Simulation summary

| formula | space group | system | theory | remark | result | lab value |
|---|---|---|---|---|---|---|
| Bi₂₃MoAs₇Te₂₄Se | Cm, no. 8 | - | r2SCAN+rVV10 | - | density 7.63 g/cm³; energy above competing phases 104 meV/atom; cohesive energy 2.78 eV/atom; states at Fermi level 0.15 per eV per atom | - |
| Tl23Cu7AuTcBr48 | P-1 | - | r2SCAN+U+rVV10 | - | shear modulus 8 GPa; Young's modulus 21 GPa | - |
| Ga₃Ge | Fm3̄m, no. 225 | - | r2SCAN+rVV10 | with most of the surface rearranged | elongation of the equilibrium shape 1; flatness of the equilibrium shape 1; mean surface energy of the equilibrium shape 0.34 J/m²; formation energy of a 5 nm particle 0.299 eV per atom; sphericity of the equilibrium shape 0.96 | - |
| W3Te2S4 | C2/c | - | HSE06 hybrid DFT | - | theoretical band gap 1.40 eV | - |
| Nb2O5 | P21/c | - | r2SCAN meta-GGA | - | mean surface energy of the equilibrium shape 0.72 J/m²; share of the equilibrium shape on its main form of face 56 %; flatness of the equilibrium shape 1.01; elongation of the equilibrium shape 1.36; sphericity of the equilibrium shape 0.85; formation energy of a 5 nm particle -2.774 eV per atom | - |
| Mg2As2O7 | P21/c | neutral O vacancy | r2SCAN meta-GGA | - | change of the net moment by a vacancy 0.00 μB | - |
| BeSe | P4₂/mnm, no. 136 | - | HSE06 hybrid DFT | - | energy of formation -0.88 eV per atom | - |
| In₂(CN₂)₃ | R3̄c, no. 167 | - | r2SCAN meta-GGA | - | net moment 0.00 μB per atom | - |
| PdCdSb (211) surface | F4̄3m, no. 216 | - | r2SCAN meta-GGA | - | surface energy 0.87 J/m² | - |
| CuTaO₃ | C2/m, no. 12 | - | GGA-PBEsol | - | theoretical band gap 1.60 eV | CuTaO3 (R-3c): band gap = 2.23 eV (powder, diffuse reflectance) |
| Th₃Sc₃Zr₄Pt₇Au₃Pb₇Sn₃ | R3m, no. 160 | - | r2SCAN+rVV10 | - | energy of formation -0.90 eV per atom | - |
| CaRuAl₂ | Cmcm, no. 63 | - | r2SCANh | - | net moment 0.00 μB per atom | - |
| calcite-type ScBO₃ | - | - | r2SCAN meta-GGA | - | density 3.44 g/cm³; energy above competing phases -24 meV/atom; cohesive energy 7.00 eV/atom | density = 3.45 g/cm³ (calcite type) |
| Cu₆Ge (011̄2) surface | R3̄m, no. 166 | - | r2SCAN meta-GGA | - | surface energy 1.47 J/m² | - |
| Sc₃InN₄ | Pm3̄m, no. 221 | H in an interstitial position | r2SCAN meta-GGA | may include the filling of a band | binding energy of one added H atom -1.36 eV | - |
| Mo₅InB₅ | Cmmm, no. 65 | - | r2SCAN meta-GGA | - | energy of formation -0.45 eV per atom | - |
| Cd2Hf5N4 | P63/mmc | - | r2SCAN meta-GGA | - | energy of formation -1.40 eV per atom | - |
| YAgBr₂Cl₂ | Cmmm, no. 65 | - | HSEsol | - | volume 29.2 Å³ per atom | - |
| La₇O₆(O₂)₅ | C2/m, no. 12 | - | r2SCAN meta-GGA | - | shear modulus 44 GPa; Young's modulus 114 GPa | - |
| BaTa2O6 | P63/mcm | - | DD-r2SCANH with spin-orbit coupling | - | excess of the least direct gap over the band gap by DD-r2SCANH 0.19 eV | - |
| Hg₈Cd₇PdO₁₆ (011) surface | P2₁/c, no. 14 | - | r2SCAN meta-GGA | - | surface energy 0.64 J/m² | - |
| HfNbO₃N | P2₁, no. 4 | - | r2SCAN meta-GGA | - | bulk modulus 224 GPa | - |
| SrGa₁₂O₁₉ | P6₃/mmc, no. 194 | - | HSE06 hybrid DFT | - | energy of formation -2.03 eV per atom | - |
| Si(HPO4)2 | P1 | - | r2SCAN+rVV10 | - | shear modulus 35 GPa; Young's modulus 82 GPa | - |